Crystal  Space group  Case  experiment  Method  Formation energy [eV per atom]
BaBAsO₅  P3₁21, #152  -  -  r2SCAN meta-GGA  -2.40
Nb2.25Hf0.75Si2  P4/mbm  random alloy  -  r2SCAN meta-GGA  -0.76
Ta₁.₂₅W₃.₇₅Si₃  I4/mcm, #140  random alloy  -  r2SCAN meta-GGA  -0.29
Ca2V2O7  P-1  -  formation enthalpy -2.905 eV/atom (298 K, Kubaschewski's thermochemical tables)  r2SCAN meta-GGA  -3.02
Zn₀.₆₂₅Mg₀.₃₇₅Se  P6₃mc, #186  random alloy  -  r2SCAN+rVV10  -1.05
CaSc₀.₂₅V₁.₇₅O₄  P2₁/c, #14  random alloy  -  r2SCAN+U  -2.92
Mg₂Si₀.₇₄₃Sn₀.₂₅₇  Fm3̄m, #225  random alloy  -  r2SCAN meta-GGA  -0.21
MnAl0.5Ir0.5  P4/mmm  random alloy  -  r2SCAN meta-GGA  -0.44
LuRh₀.₂₅V₀.₇₅O₃  Pnma, #62  random alloy  -  r2SCAN+U  -3.06
Mo₀.₇₅Nb₀.₂₅  Im3̄m, #229  random alloy  -  r2SCAN meta-GGA  -0.07
Ca0.125Sr0.875V4O9  P4/n  random alloy  -  r2SCAN+U  -2.65
ScAs₀.₅S₀.₅  Fm3̄m, #225  random alloy  -  r2SCAN meta-GGA  -1.87